{"formula": "ordered GaTe0.5Se0.5", "sg": "R3m, no. 160", "case": "two-dimensional crystal, N = 2 layers", "observed": "GaTe0.5Se0.5 (alloy, monoclinic, C2/m): band gap = 1.8 eV (nanostructure, photoluminescence)", "xc": "r2SCAN+D3(BJ)", "theoretical bandgap energy [eV]": 1.32}
{"formula": "CoNiBr4", "sg": "C2/m, no. 12", "xc": "rev-vdW-DF2", "atomic volume [Å^3/atom]": 23.3}
{"formula": "Fe", "sg": "Fm-3m", "case": "(111) surface, 15.7 Å film", "observed": "Fe (Im-3m): work function = 4.81 eV ((111) face)", "xc": "r2SCAN", "remark": "doubtful", "vacuum work function [eV]": 5.22}
{"formula": "B6AsN5", "sg": "P31m", "xc": "GFN1-xTB (tight binding)", "empirical-model Hv [GPa]": 39.37, "longitudinal sound speed in the polycrystalline material [km s⁻¹]": 12.67, "S-wave velocity of the polycrystalline material [km s⁻¹]": 7.963, "Debye characteristic temperature from elastic data [K]": 1360}
{"formula": "rock-salt SnTe", "sg": "Fm-3m, no. 225", "observed": "bulk modulus = 42 GPa (rock-salt)", "xc": "r2SCAN+rVV10", "bulk elastic modulus [GPa]": 46}
{"formula": "L1₁-ordered PtCu", "case": "(11-20) slab, 4.1 Å thick layer", "xc": "LDA", "vacuum work function [eV]": 5.25}
{"formula": "Cd2SSe", "sg": "P-4m2", "case": "under +1.5% of biaxial strain in the (001) plane", "xc": "HSE06@PBE", "theoretical largest Eg near the Fermi energy [eV]": 1.591, "theoretical E_LUMO − E_HOMO [eV]": 1.591}
{"formula": "CuCrBr4", "sg": "P2/m, no. 10", "case": "two-dimensional crystal, N = 2 layers", "xc": "HSE06", "largest atomic spin magnetic moment [Bohr magnetons]": 2.992}
{"formula": "Sn3H", "case": "sheet, with Br for the outermost H", "xc": "HSE06+D3(BJ)", "theoretical bandgap energy [eV]": 0.00}
{"formula": "NiZnSn2", "sg": "P-3m1, no. 164", "case": "(10-10) slab, 11.0 Å thick layer", "xc": "PET-OMat-S (machine-learned potential)", "E_surf [J m-2]": 0.73}
{"formula": "ordered AlP0.375As0.25Sb0.375", "sg": "P3m1, no. 156", "case": "Sn substituting for As (site 2 of 2), 1 out of 6", "xc": "PBE", "a-axis length [Å]": 4.113, "c-axis lattice parameter [Å]": 27.35, "average bond length at the dopant site (4 nearest neighbors) [Å]": 2.619, "per-atom volume change ΔV/V0 [%]": 0.884}
{"formula": "ordered MoS1.5Te0.5", "sg": "P21/m, no. 11", "case": "two-dimensional crystal, N = 2 layers", "xc": "r2SCAN+rVV10", "theoretical bandgap energy [eV]": 1.19}
{"formula": "ordered GeS0.5Se0.25Te0.25", "sg": "Pm, no. 6", "xc": "rev-vdW-DF2", "theoretical lowest direct band-gap energy E_dir [eV]": 0.639}
{"formula": "BaSrTiNbO6", "sg": "F-43m, no. 216", "xc": "PBEsol", "atomic volume [Å^3/atom]": 12.7}
{"formula": "diamond cubic Si", "sg": "Fd-3m, no. 227", "case": "(111) slab, H-capped slab of thickness 15.8 Å", "xc": "LDA", "γ (relative to bulk and molecular H2) [J m-2]": 0.120}
{"formula": "FeNiB2", "sg": "Pmc21, no. 26", "case": "(010) slab, 3.9 Å thick layer", "xc": "LDA", "remark": "doubtful: it includes the strain energy of another functional's geometry", "E_surf [J m-2]": 3.28}
{"formula": "NaAg2Al3O6", "sg": "C2/m, no. 12", "xc": "PBE0", "remark": "doubtful: it includes the strain energy of another functional's geometry", "ΔH_mix relative to NaAlO2 (R-3m) and AgAlO2 (R-3m) [meV/atom]": 26.41}
{"formula": "rock-salt ZrN", "sg": "Fm-3m, no. 225", "observed": "shear modulus = 159 GPa (NaCl type), Young's modulus = 510 GPa (fcc), C11 = 471 GPa (rock salt), C12 = 88 GPa (rock salt), C44 = 138 GPa (rock salt), Poisson's ratio = 0.25", "xc": "PET-OMat-S (machine-learned potential)", "polycrystalline shear modulus in the Voigt-Reuss-Hill approximation [GPa]": 129.2, "VRH-averaged elastic modulus E [GPa]": 328.5, "elastic constant C11 [GPa]": 485.5, "elastic constant C12 [GPa]": 115.6, "elastic constant C44 [GPa]": 101.3, "VRH Poisson's ratio": 0.271}
{"formula": "TiMo", "sg": "Cmmm, no. 65", "case": "(010) slab, 11.7 Å thick layer", "xc": "r2SCAN", "electronic DOS in a window of about ±0.2 eV centered on the Fermi energy [states/eV per atom]": 1.102}
{"formula": "AlBN2", "sg": "Cm, no. 8", "case": "C substituting for N (site 5 of 6), 1 out of 18", "xc": "MACE-MPA-0 (machine-learned potential)", "remark": "doubtful: it includes the strain energy of another functional's geometry", "energy of substitution [eV]": 3.40}
{"formula": "ordered GaP0.6As0.4", "sg": "R3m, no. 160", "case": "(11-20) slab, 7.9 Å thick layer", "xc": "PBE", "E_surf [J m-2]": 0.64}
{"formula": "ordered Ga0.25Al0.75P0.25Sb0.75", "sg": "Amm2, no. 38", "xc": "PBE+D4", "E_f [eV atom⁻¹]": -0.17}
{"formula": "In5As4Sb", "sg": "I-4m2", "xc": "PBEsol", "remark": "doubtful", "polycrystalline shear modulus in the Voigt-Reuss-Hill approximation [GPa]": 23.84, "VRH-averaged elastic modulus E [GPa]": 62.13, "elastic constant C11 [GPa]": 88.43, "elastic constant C12 [GPa]": 27.98, "elastic constant C13 [GPa]": 41.53, "elastic constant C33 [GPa]": 73.92}
{"formula": "CuPt-ordered In0.5Al0.5P", "case": "(11-20) slab, 6.0 Å thick layer", "xc": "PBE0@PBE", "E_vac − E_VBM [eV]": 6.24}